First-principles data

Q: What does PET-OMAD-S (machine-learned potential) give for Ga3PAsN (Imm2, no. 44)?
A: The bulk modulus is 94 GPa.

Q: What does HSE06 give for CuAgSrSi2 (I-4m2, no. 119)?
A: The calculated band gap is 0.00 eV.

Q: What does HSE12 give for AlTiRu (I4mm, no. 107) (+2.25% shear strain between [110] and [001])?
A: The calculated band gap is 0.00 eV.

Task: estimate the PBEsol result for rhombohedral FeBiO3 (R3c, no. 161) (+2% biaxial strain in the (10-10) plane).
Answer: volume 12.4 Å³ per atom
Measurements on unstrained FeBiO3 (R3c) find a volume of 12.48 Å³/atom (diffraction).

Q: What does r2SCAN give for AlCuNiZr (F-43m, no. 216)?
A: The elastic constant C44 is 61.32 GPa, the Poisson's ratio (Hill average) is 0.345, the longitudinal speed of sound in a polycrystal is 5.688 km/s, the transverse speed of sound in a polycrystal is 2.766 km/s and the elastic Debye temperature is 379.9 K.

Task: estimate the PBEsol result for Zn7S5Te2 (R3m, no. 160).
Answer: shear modulus (Hill average) 30.37 GPa, Young's modulus (Hill average) 79.13 GPa, elastic constant C11 114.4 GPa, elastic constant C12 44.39 GPa and elastic constant C13 39.21 GPa

Q: What does HSE06+D3(BJ) give for AuCuF4 (C2/m, no. 12)?
A: The largest spin moment on one atom is 0.797 μB.

Task: estimate the r2SCAN result for Zn3Ni2Y (P6/mmm, no. 191).
Answer: density of states within about 0.2 eV of the Fermi level 0.603 states/eV per atom, Drude plasma energy (mean over directions) 5.705 eV, Drude plasma energy (in the basal plane) 4.924 eV, Drude plasma energy (along c) 7.010 eV, resistivity times mean free path, ρλ (mean over directions) 9.285 10⁻¹⁶ Ω m² and resistivity times mean free path, ρλ (in the basal plane) 11.72 10⁻¹⁶ Ω m²

Task: estimate the PBEsol result for ordered Hf0.5Zr0.25Ti0.25O2 (Cmm2, no. 35).
Answer: calculated smallest direct gap 2.574 eV

Q: What does HSE06 give for W5Mo (P4/mmm) (on the lattice of Nb5Mo)?
A: The lowest optical phonon at the zone centre (negative if imaginary) is 85.50 cm⁻¹.

Q: What does PBEsol give for Au4TiMg (Cmmm, no. 65)?
A: The bulk modulus is 148 GPa.

Q: What does SOGGA give for AuAg2Zn (C2/m)?
A: The volume is 15.8 Å³ per atom.

Task: estimate the HSE06 result for Bi2CuSr2Li (P-6m2, no. 187).
Answer: electron effective mass 0.04 electron masses

Q: What does PET-MAD-S 1.6+D3(BJ) (machine-learned potential) give for white P (P-1) (at 1.5 GPa) (remark: without LO-TO splitting)?
A: The highest zone-center phonon is 625 cm⁻¹.
When P (orthorhombic A17 black phosphorus, Cmce) at ambient pressure is measured, the highest zone-centre phonon is 467 cm⁻¹ (Raman).

Q: What does r2SCAN give for InAl3P2As2 (Cmm2)?
A: The calculated band gap is 1.68 eV.

Q: What does RPA@r2SCAN give for AlFBrI (R3m, no. 160)?
A: The formation energy is -1.39 eV per atom.

Q: What does PET-MAD-S 1.6 (machine-learned potential) give for V5Ge (Cmmm, no. 65)?
A: The formation energy is -0.22 eV per atom.

Task: estimate the SevenNet-0 (machine-learned potential) result for AlInO3 (Pmn2_1, no. 31).
Answer: volume 17.3 Å³ per atom

Task: estimate the PET-OMat-S (machine-learned potential) result for Cu2CaSiAs (I4mm, no. 107).
Answer: volume 17.0 Å³ per atom

Q: What does HISS give for orthorhombic AgCNS?
A: The calculated band gap is 4.00 eV.
Experiment gives AgCNS (C2/c) a band gap of 3.4 eV (powder, nanostructure, diffuse reflectance).

Task: estimate the optB88-vdW result for famatinite (Cu3SbS4) (remark: without LO-TO splitting).
Answer: highest zone-center phonon 288 cm⁻¹
When Cu3SbS4 (I-42m) is measured, the highest zone-centre phonon is 340 cm⁻¹ (nanostructure, micro-Raman).

Q: What does r2SCAN give for GaAlCa3As4 (C2, no. 5)?
A: The mean electronic relative permittivity is 9.065 and the long-wavelength refractive index (mean over directions) is 3.011.

Task: estimate the PBEsol result for TiTa2Si3C6 (P3m1, no. 156) (+2.4% shear strain between [0001] and [11-20]) (remark: without LO-TO splitting).
Answer: highest zone-center phonon 769 cm⁻¹

Q: What does vdW-DF-cx give for ZrIrPtZn (I-4m2)?
A: The formation energy is -0.86 eV per atom.

Q: What does vdW-DF-C09 give for CuLu3O6 (P-1, no. 2) (remark: doubtful: it includes the strain energy of another functional's geometry)?
A: The formation energy is -3.04 eV per atom.

Task: estimate the optB86b-vdW result for hexagonal HfB2.
Answer: density of states within about 0.4 eV of the Fermi level 0.098 states/eV per atom, Drude plasma energy (mean over directions) 4.729 eV, Drude plasma energy (in the basal plane) 4.793 eV, Drude plasma energy (along c) 4.598 eV, resistivity times mean free path, ρλ (mean over directions) 21.50 10⁻¹⁶ Ω m² and resistivity times mean free path, ρλ (in the basal plane) 21.00 10⁻¹⁶ Ω m²

Task: estimate the HSE06 result for Zn5Se2Te3 (I-4m2).
Answer: elastic constant C13 41.38 GPa, elastic constant C33 73.35 GPa, elastic constant C44 34.22 GPa, Poisson's ratio (Hill average) 0.289, longitudinal speed of sound in a polycrystal 4.010 km/s and transverse speed of sound in a polycrystal 2.183 km/s

Task: estimate the PBEsol result for FrRbKH3 (C2/m).
Answer: transverse speed of sound in a polycrystal 1.560 km/s, elastic Debye temperature 171.7 K and hole mass (harmonic mean over directions) 0.724 m_e

Task: estimate the mBEEF result for KCsSe (F-43m, no. 216).
Answer: electron effective mass 0.37 electron masses

Q: What does LDA give for MnPb (P213)?
A: The magnetic moment is 1.92 μB per atom.

Q: What does PBEsol give for Al3LaMg4 (P4/mmm, no. 123)?
A: The density of states within about 0.2 eV of the Fermi level is 0.390 states/eV per atom, the shear modulus (Hill average) is 28.43 GPa, the Young's modulus (Hill average) is 71.56 GPa, the elastic constant C11 is 77.36 GPa, the elastic constant C12 is 37.81 GPa and the elastic constant C13 is 32.65 GPa.

Q: What does r2SCAN give for stannite ZnCu2SiTe4 (at 6 GPa)?
A: The lowest optical phonon at the zone centre (negative if imaginary) is 47.95 cm⁻¹.